Computed values

Be2ZnBr6 (space group C222); DFT-r2SCAN; theoretical density: 3.041 g/cm³; mean nearest-neighbour (NN) spacing: 2.216 Å; lattice constant a: 6.917 Å; lattice parameter b: 11.49 Å; lattice constant c: 7.733 Å; mean first-shell distance at the Br site: 2.197 Å
LaZnSbO (space group P4/nmm); DFT (LDA); theoretical density: 7.066 g/cm³; mean nearest-neighbour (NN) spacing: 2.526 Å; lattice constant a: 4.154 Å; lattice constant c: 9.316 Å; average distance from the La site to its 4 nearest neighbors: 2.372 Å; vs experimental value: a = 4.227, c = 9.538 Å (ZrCuSiAs type, tetragonal, 300 K, X-ray diffraction)